In experiments on TiSnO3 (R-3), the bulk modulus is 23 GPa (synchrotron powder diffraction in a diamond anvil cell to 19 GPa). We ran r2SCAN on tetragonal perovskite TiSnO3 (P4mm, tetragonal) and found that its bulk modulus B0 is 75 GPa.
We ran r2SCAN on orthorhombic Y5Si2As2 (Cmce, orthorhombic) and found that its bulk modulus B0 is 77 GPa.